F2HLi in No. 166; DFT-PBE; bulk modulus: 47 GPa
rock-salt SeSr in No. 225; PET-OMAD-S (machine-learned potential); bulk modulus: 40 GPa; vs experimental value: bulk modulus 45 GPa
KSnSb in P63mc; DFT-PBEsol; bulk modulus: 23 GPa
LiTe2Y in No. 166; DFT-PBEsol; bulk modulus: 36 GPa
Zn3HgSe4 in P-43m; PET-OMAD-S (machine-learned potential); bulk modulus: 59 GPa
CSi5 in No. 119; DFT-PBEsol; bulk modulus: 114 GPa
AlIrTi in No. 107; MACE-MPA-0 (machine-learned potential); bulk modulus: 170 GPa
OZn in No. 216, at a pressure of 3 GPa; DFT-PBEsol; bulk modulus: 160 GPa; vs experimental value: OZn (hexagonal, P63mc) at ambient pressure: bulk modulus 143 GPa (polycrystal, 293 K)
KAuF6 in R-3m; DFT-PBEsol; bulk modulus: 17 GPa
OP2Si2 in No. 36; PET-MAD-S 1.6 (machine-learned potential); bulk modulus: 38 GPa
cubic BAs in F-43m; DFT-PBEsol; bulk modulus: 139 GPa; vs experimental value: bulk modulus 148 GPa (zinc blende)
Heusler Ag2LiSn; DFT-PBEsol; bulk modulus: 75 GPa
Al in No. 225, at a pressure of 12 GPa; PET-OMAD-S (machine-learned potential); bulk modulus: 124 GPa; vs experimental value: Al (Fm-3m) at ambient pressure: bulk modulus 75 GPa (adiabatic)
ordered NaI0.75Br0.25 in No. 221; DFT (LDA); bulk modulus: 22 GPa
wurtzite BeO in No. 186, at a pressure of 3 GPa; PET-OMAD-S (machine-learned potential); bulk modulus: 223 GPa; vs experimental value: BeO (P63mc) at ambient pressure: bulk modulus 224.4 GPa
InN2Y in No. 156; DFT-PBEsol; bulk modulus: 113 GPa
N2VW in No. 187; PET-OMAD-S (machine-learned potential); bulk modulus: 337 GPa
MoTaC2 in R3m; DFT-PBEsol; bulk modulus: 244 GPa
AlCuRh2 in No. 123; PET-OMAD-S (machine-learned potential); bulk modulus: 200 GPa
B2Ti in No. 191, lattice fixed to that of MgB2; DFT-r2SCAN; bulk modulus: 163 GPa; vs experimental value: unstrained B2Ti (P6/mmm): bulk modulus 237 GPa
ordered In0.5Sc0.5N in No. 115; DFT (LDA); bulk modulus: 151 GPa
PtRhRu2 in No. 99; DFT-r2SCAN; bulk modulus: 303 GPa
BeZnTe2 in P-4m2; PET-OMAD-S (machine-learned potential); bulk modulus: 53 GPa
zinc-blende CdTe in F-43m; DFT-PBEsol; bulk modulus: 42 GPa; vs experimental value: bulk modulus 42 GPa (cubic ZnS type, mean cation polyhedral modulus, equals crystal's by symmetry)
inverse perovskite Ba3OPb in No. 221; PET-OMAD-S (machine-learned potential); bulk modulus: 38 GPa
chalcopyrite AlCuSe2 in No. 122; PET-OMAD-S (machine-learned potential); bulk modulus: 70 GPa; vs experimental value: bulk modulus 84 GPa (chalcopyrite)
Au2Bi in No. 227, at a pressure of 6 GPa; DFT-PBEsol; bulk modulus: 154 GPa
IrSn2 in No. 225; DFT-PBEsol; bulk modulus: 129 GPa
Hf3VN4 in Pm-3m; PET-OMat-S (machine-learned potential) (remark: not the ground state); bulk modulus: 256 GPa
Mo3N4V in No. 187; DFT-r2SCAN; bulk modulus: 365 GPa
MoRu2Al in Fm-3m; DFT (LDA); bulk modulus: 279 GPa
MgO in Fm-3m, +3% shear strain between [110] and [001]; DFT-PBEsol; bulk modulus: 158 GPa; vs experimental value: unstrained MgO (Fm-3m): bulk modulus 159.9 GPa